Ti2NbSb in Ama2, orthorhombic by OFR2 -> electronic density of states near the Fermi level (within about 0.2 eV) 1.398 states/eV per atom
Hf5C4N in R-3m, rhombohedral by DFT-r2SCAN -> ρ_calc 12.84 g cm⁻³, average nearest-neighbor distance 2.283 angstrom, cell parameter a 3.270 angstrom, c lattice constant 39.97 angstrom, average Hf-site bond length (6 nearest neighbors) 2.312 angstrom
MoOs3 in Pmmn, orthorhombic, +1.5% biaxial strain in the (100) plane, other dimensions held by DFT-HSE06 -> electronic density of states near the Fermi level (within about 0.2 eV) 0.633 states/eV per atom, strain energy per atom 18.14 meV/atom, direction-averaged in-plane stress σ_ip (positive for tension) 13.15 GPa
BeCaO2 in I-42d, +0.5% biaxial strain in the (001) plane by DFT-HSE06 -> computed E_g 6.66 eV
ordered In0.75Ga0.25Se in P3m1, trigonal, -2.4% uniaxial strain along [11-20] by DFT (LDA) -> computed minimum direct energy gap 0.318 eV
SrNiSO6 in P312, trigonal, -0.5% biaxial strain in the (0001) plane by DFT-HSE06 -> computed E_g 3.13 eV
Mo3S4 in R-3, rhombohedral by GAM -> mean atomic volume 19.4 Å^3/atom; vs experiment: volume = 18.99 Å³/atom (diffraction)
orthorhombic copper germanium selenide, +1.5% uniaxial strain along [010] by DFT-r2SCAN -> cell parameter a 3.987 angstrom, lattice constant b 11.90 angstrom, c lattice constant 5.491 angstrom, ρ_calc 5.566 g cm⁻³, average nearest-neighbor distance 2.392 angstrom, shortest Ge–neighbor distance in the first coordination shell 2.383 angstrom; vs experiment: Cu2GeSe3 (Imm2): a = 5.589, c = 5.485 Å (298 K, on the paper's own axes); unstrained Cu2GeSe3 (Imm2): density = 5.57 g/cm³